We ran DFT-PBEsol on ordered Si0.1Ge0.9 (space group R3m) and found that its lowest optical phonon at the zone centre (negative if imaginary) is 45.51 cm⁻¹.

We ran r²SCAN+SOC on BCV2 (space group Amm2) and found that its volume is 8.6 Å³ per atom.

We ran r²SCAN+D3(BJ) on CaCl2N2 (space group C2/m) ((001) in-plane biaxial strain of +2.4%) and found that its volume is 26.3 Å³ per atom.

We ran hybrid DFT (HSE06) on CsKNaSb (space group P-3m1) (-4.5% axial strain in the [11-20] direction) and found that its mean transverse strain is 1.525 %.

When Ga2Na2O2SSe (space group Pm) (+2% (001) biaxial strain, out-of-plane dimension fixed) is calculated with DFT (r2SCAN), the lowest optical phonon at the zone centre (negative if imaginary) is 77.20 cm⁻¹, the mean electronic relative permittivity is 3.692 and the long-wavelength refractive index (mean over directions) is 1.921.

When In3AlP3Sb (space group R3m) (+1.12% shear strain between [0001] and [11-20]) is calculated with HISS, the calculated smallest direct gap is 0.570 eV, the energy relative to the unstrained cell is 0.343 meV/atom and the shear stress is 0.377 GPa.

Experimentally, MgS (Fm-3m) has a volume of 17.61 Å³/atom (diffraction). We ran DFT (LDA) on zincblende magnesium sulphide and found that its volume is 22.4 Å³ per atom.

When ScNbO4 (space group Pnc2) is calculated with DFT (LDA) (remark: doubtful), the hole mass (harmonic mean over directions) is 2.849 m_e.